| Formula | Space group | Case | measured | Functional | Remark | Result |
|---|---|---|---|---|---|---|
| Au2InSnSb2 | R3m | - | - | r2SCAN+rVV10 | - | density of states within about 0.2 eV of the Fermi level 0.415 states/eV per atom |
| rock-salt InP | Fm-3m | - | InP (F-43m): shear modulus = 34.3 GPa (isotropic average of measured elastic constants), Young's modulus = 89 GPa | PBE+D3(BJ) | - | density of states within about 0.2 eV of the Fermi level 0.528 states/eV per atom; mean Fermi velocity 7.303 10⁵ m/s; shear modulus (Hill average) 41.19 GPa; Young's modulus (Hill average) 106.1 GPa; energy relative to the wurtzite structure 159.5 meV/atom |
| CoAs | P63/mmc | - | - | LAK | - | density of states within about 0.2 eV of the Fermi level 0.590 states/eV per atom; mean Fermi velocity 5.048 10⁵ m/s |
| EuGe2 | P6/mmm | - | - | LDA | doubtful | density of states within about 0.2 eV of the Fermi level 0.764 states/eV per atom; spin polarisation near the Fermi level 47.81 % |
| Ba$_2$MnTaO$_6$ | P4/mmm | - | - | PBE | - | density of states within about 0.2 eV of the Fermi level 0.074 states/eV per atom; spin polarisation near the Fermi level 97.83 %; largest spin moment on one atom 3.659 μB |
| LuRu$_3$B$_2$ | P6/mmm | +3% biaxial strain parallel to (0001) | - | LDA | - | density of states within about 0.2 eV of the Fermi level 0.670 states/eV per atom |
| Pd$_4$Ni$_3$ | R-3m | +2% biaxial strain parallel to (0001) | - | PBEsol | - | density of states within about 0.2 eV of the Fermi level 1.611 states/eV per atom; spin polarisation near the Fermi level -69.79 %; largest spin moment on one atom 0.928 μB; energy relative to the unstrained cell 11.24 meV/atom; mean in-plane stress, positive in tension 6.631 GPa |
| fluorite-type CoSi$_2$ | - | uniaxially strained by -3% along [110] | - | LDA | - | density of states within about 0.2 eV of the Fermi level 0.333 states/eV per atom; mean Fermi velocity 7.494 10⁵ m/s; energy relative to the unstrained cell 6.270 meV/atom; uniaxial stress, positive in tension -5.271 GPa |
| Ca$_2$P | R-3m | - | - | r2SCAN+rVV10 | - | density of states within about 0.2 eV of the Fermi level 0.500 states/eV per atom; mean Fermi velocity 3.568 10⁵ m/s |
| Hf$_2$Mo$_2$CN | Cmmm | +3% biaxial strain parallel to (010) | - | PBEsol | - | density of states within about 0.2 eV of the Fermi level 0.658 states/eV per atom; energy relative to the unstrained cell 34.64 meV/atom; mean in-plane stress, positive in tension 13.00 GPa |
| VFe$_5$Co$_4$ | P4/mmm | - | - | revPBE | doubtful | density of states within about 0.2 eV of the Fermi level 0.799 states/eV per atom; spin polarisation near the Fermi level -41.35 %; largest spin moment on one atom 2.738 μB |
| In2HfZrSi2 | P-3m1 | at 8 GPa | - | WC | - | density of states within about 0.2 eV of the Fermi level 0.661 states/eV per atom |